At the GGA-PBE level, ordered In0.5Al0.5P0.5As0.5 (space group Pmm2, No. 25) shows a density ρ of 4.141 g/cc, an average distance from each atom to its closest neighbor of 2.476 Å, an a of 4.106 Å, a unit-cell edge length b of 4.136 Å, a unit-cell edge length c of 5.849 Å and an average Al-site bond length (4 nearest neighbors) of 2.453 Å.
According to GFN1-xTB (tight binding), ordered W0.5Mo0.5SSe (space group P-6m2, No. 187) (uniaxially strained by +2% along [1-100], zero transverse strain) has a strain energy per atom of 3.574 meV/atom and a uniaxial stress (tension positive) of 3.082 GPa.
According to DFT-LDA, CdRbSb (space group P4/nmm, No. 129) (+2.4% equibiaxial strain in (001)) has a frequency of the lowest Γ-point optical mode (negative values denote imaginary frequencies) of 39.79 cm⁻¹.
According to GGA-PBE, ordered In0.25Ga0.375Al0.375N (space group Cm, No. 8) (uniaxial [001] strain of +1.5%) has a calculated smallest valence-to-conduction band gap at the same k-point of 1.219 eV.
At the GGA-PBE level, TlAgB4C4 (space group P2/m, No. 10) shows a cell volume per atom of 13 A^3/atom.
According to HSE03, a 2D sheet of ordered MoS0.5Se1.5 (remark: doubtful) has an electron affinity (EA) of 3.8 eV.
At the GGA-PBEsol level, ordered Ga0.6Al0.4P0.8As0.2 (space group Cm, No. 8) (uniaxial [001] strain of +1%) shows a cell volume per atom of 21 A^3/atom.
According to EAM (force field), FeNi (space group C2/m, No. 12) has a cell volume per atom of 11 A^3/atom. Experiment gives FeNi (P4/mmm) a volume of 11.49 Å³/atom (diffraction).